First-principles data

B1WC predicts that SiGe2 in C222_1, no. 20 has a calculated smallest direct gap of 1.422 eV.

rev-vdW-DF2 predicts that Se in C2/c (-0.5% biaxial strain in the (001) plane) has a calculated smallest direct gap of 0.698 eV. Experimentally, unstrained Se (P3221) has a smallest direct gap of 1.95 eV (at an unstated temperature).

TPSS gives SrMg3PbN4 in Cm a calculated smallest direct gap of 0.446 eV.

HSE06 predicts that ordered Sc0.625Ga0.375N in Cmm2, no. 35 has a calculated smallest direct gap of 2.213 eV and an energy relative to the P2/m order of -1.546 meV/atom.

HSE06 gives chalcopyrite ZnSiAs2 in I-42d, no. 122 (+1.2% [001] uniaxial strain) a calculated smallest direct gap of 1.939 eV, a hole mass (harmonic mean over directions) of 0.250 m_e, an energy relative to the unstrained cell of 0.757 meV/atom and a uniaxial stress, positive in tension of 1.018 GPa. When unstrained ZnSiAs2 (chalcopyrite, I-42d) is measured, the smallest direct gap is 2.12 eV (300 K, A transition, pseudodirect material).

HISS gives InGa6As7 in R3 a calculated smallest direct gap of 1.464 eV and a hole mass (harmonic mean over directions) of 0.140 m_e.

LDA predicts that ZnCaPbS3 in Cmcm, no. 63 has a calculated smallest direct gap of 1.922 eV.

TASK predicts that SrCaF4 in P4/mmm (-3% biaxial strain in the (001) plane) has a calculated smallest direct gap of 10.38 eV.

HSE06 predicts that TiHfScKO6 in F-43m, no. 216 has a calculated smallest direct gap of 2.403 eV and a hole mass (harmonic mean over directions) of 1.014 m_e.

HSE06+D3 predicts that C2H6N10S2 in P-1 (+1% biaxial strain in the (001) plane) has a calculated smallest direct gap of 3.480 eV, an energy relative to the unstrained cell of 0.124 meV/atom and a mean in-plane stress, positive in tension of 0.451 GPa.

r2SCAN0+SOC gives C6Br4O6Ru2 in C2/m (+2.4% shear strain between [100] and [010]) a calculated smallest direct gap of 4.497 eV.

HSE12 gives Al3Ga4P3As4 in Imm2, no. 44 a calculated smallest direct gap of 2.243 eV.